Calculated properties

Within vdW-DF-cx, rhombohedral tetraboron carbide (space group R3̄m) is found to have a ΔH_f of 0.0 eV/atom. Measurements on it find a formation enthalpy of -71.13 kJ/mol (298 K). hexagonal TaMn₂ (space group P6₃/mmc) was studied in r2SCAN, where its average volume per atom equals 14 Å3/atom. Experimentally, it has a volume of 13.26 Å³/atom (diffraction).